{"compound": "Sn2Ge3S2Te3", "space_group": "Cm", "system": "-0.5% uniaxial strain along [100]", "method": "PBEsol", "computed VBM–CBM gap [eV]": 0.28}
{"compound": "η-Mn3N2", "space_group": "I4/mmm, tetragonal", "system": "under uniaxial strain of -2.4% in the [001] direction, other dimensions fixed", "method": "r²SCAN+rVV10", "computed VBM–CBM gap [eV]": 0.00}
{"compound": "Ta3P5", "space_group": "Cmcm, orthorhombic", "system": "biaxially strained by +1.5% in the (010) plane", "method": "vdW-DF-cx", "computed VBM–CBM gap [eV]": 0.00}
{"compound": "PbSrN2", "space_group": "I-42d, tetragonal", "method": "HSE06", "volume [A^3/atom]": 18.4}
{"compound": "monoclinic NiP2", "space_group": "C2/c, monoclinic", "method": "TPSS", "computed VBM–CBM gap [eV]": 0.36, "experimental value": "optical gap 0.73 eV (300 K, direct)"}
{"compound": "cubic BaF2", "space_group": "Fm-3m", "method": "PBEsol", "highest Gamma-point phonon wavenumber of the calculated cell [cm^-1]": 317.2}
{"compound": "K3SeH", "space_group": "Pm-3m", "method": "HSE06", "computed minimum vertical band gap [eV]": 3.846}
{"compound": "InAlPAs", "space_group": "P-4m2", "method": "LDA", "volume [A^3/atom]": 23.4}
{"compound": "Sc6Sn2SiTe3", "space_group": "C2/m", "method": "HSE06", "volume [A^3/atom]": 24.8}
{"compound": "CoNbP", "space_group": "P-62m, hexagonal", "method": "r2SCAN", "ΔE_f [eV atom⁻¹]": -0.80}
{"compound": "gamma''-NbNi3", "space_group": "I4/mmm", "system": "+2% uniaxial strain along [001]", "method": "PET-OMat-S (machine-learned potential)", "strain-induced change in total energy [meV atom⁻¹]": 2.583, "uniaxial tensile stress (negative in compression) [GPa]": 3.485}
{"compound": "stannite HgCu2GeS4", "method": "optPBE-vdW", "volume [A^3/atom]": 20.9, "experimental value": "volume 19.84 Å³/atom (diffraction)"}